Task: estimate the DFT (PBEsol) result for anhydrite-type NaO4Cl.
Answer: volume 13.5 Å³/atom
Experiment gives it a volume of 13.58 Å³/atom (diffraction).

Q: What does SevenNet-0 (machine-learned potential) give for wolframite indium tantalate (P2/c)?
A: The volume is 12.5 Å³/atom.
Experimentally, it has a volume of 11.98 Å³/atom (diffraction).

Task: estimate the PET-MAD-S 1.6+D3(BJ) (machine-learned potential) result for CdZnS2 (R3m).
Answer: volume 22.0 Å³/atom

Q: What does DFT (PBE) give for O4 Si1 Sn1 (I4_1/amd)?
A: The volume is 11.0 Å³/atom.

Q: What does PET-OMat-S (machine-learned potential) give for La2FeCoSi2 (P-4m2)?
A: The volume is 19.9 Å³/atom.

Task: estimate the DFT (PBEsol) result for Hf1 O8 Ti1 V1 Zr1 (Pm).
Answer: volume 18.2 Å³/atom

Q: What does DFT (PBE) give for C1 N2 Nb6 (P-31m)?
A: The volume is 13.7 Å³/atom.

Task: estimate the DFT (PBEsol) result for W3CrMo2N6 (R3).
Answer: volume 9.6 Å³/atom

Q: What does DFT (PBEsol) give for Cd2 Hg3 Se3 Te3 Zn1 (Cm)?
A: The volume is 30.4 Å³/atom.

Q: What does MACE-MPA-0 (machine-learned potential) give for γ′-Fe4C?
A: The volume is 10.7 Å³/atom.

Q: What does DFT (PBEsol) give for Nb1 O4 V1 (I4_1md)?
A: The volume is 10.8 Å³/atom.

Task: estimate the SevenNet-0 (machine-learned potential) result for Co1 Cu1 Ni1 Ru1 (I-4m2).
Answer: volume 11.9 Å³/atom

Task: estimate the SevenNet-l3i5 (machine-learned potential) result for PbSnSe2 (R-3m).
Answer: volume 28.9 Å³/atom

Q: What does DFT (PBEsol) give for C1 N1 Ti2 (P4/mmm)?
A: The volume is 9.6 Å³/atom.

Task: estimate the DFT (PBE) result for Nb1 Sb2 Ta5 (P-4m2).
Answer: volume 18.6 Å³/atom

Q: What does DFT (r2SCAN) give for Ge1 Mg2 S8 Si1 Zn2 (C2/m)?
A: The volume is 19.2 Å³/atom.

Task: estimate the PET-OMAD-S (machine-learned potential) result for Ag1 Hf4 In1 (C2/m).
Answer: volume 20.8 Å³/atom

Q: What does DFT (LDA) give for Al2 As1 Ga2 Sb3 (Pm)?
A: The volume is 26.5 Å³/atom.

Task: estimate the DFT (PBEsol) result for Al3 Ga1 Te4 (I-42m).
Answer: volume 25.9 Å³/atom

Task: estimate the DFT (PBEsol) result for Cu1 In5 Ni6 (Pmm2).
Answer: volume 16.1 Å³/atom

Task: estimate the DFT (r2SCAN) result for Hf1 O4 Sn1 (Cmmm).
Answer: volume 12.3 Å³/atom

Q: What does SevenNet-l3i5 (machine-learned potential) give for Ge1 O8 Sn3 (P2/m)?
A: The volume is 11.9 Å³/atom.

Task: estimate the DFT (PBE) result for La1 Sb1 Te1 (P4/nmm).
Answer: volume 32.0 Å³/atom

Q: What does PET-OMat-S (machine-learned potential) give for MoWV2O8 (P1) (remark: doubtful)?
A: The volume is 11.5 Å³/atom.

Q: What does SevenNet-0 (machine-learned potential) give for Mo1 Ni1 Ti1 W1 (F-43m)?
A: The volume is 14.6 Å³/atom.

Task: estimate the PET-OMAD-S (machine-learned potential) result for Ge2 Sn1 Te3 (Cm).
Answer: volume 27.6 Å³/atom

Task: estimate the DFT (LDA) result for InTe (P-6m2).
Answer: volume 34.0 Å³/atom
When InTe (Fm-3m) is measured, the volume is 29.22 Å³/atom (diffraction).

Q: What does rVV10 give for rhombohedral graphite (carbon)?
A: The volume is 8.9 Å³/atom.
Experimentally, C (R-3m) has a volume of 8.74 Å³/atom (diffraction).

Q: What does PET-OMat-S (machine-learned potential) give for Na1 Rb3 (Fm-3m)?
A: The volume is 74.6 Å³/atom.

Task: estimate the MACE-MPA-0 (machine-learned potential) result for B3 C1 Dy1 La1 Ru6 (P-6m2).
Answer: volume 13.5 Å³/atom

Task: estimate the PET-MAD-S 1.6+D3(BJ) (machine-learned potential) result for Hf1 Se6 Zr2 (R-3).
Answer: volume 25.2 Å³/atom

Q: What does DFT (PBEsol) give for Al5 As2 P1 Sb2 (Cm)?
A: The volume is 24.7 Å³/atom.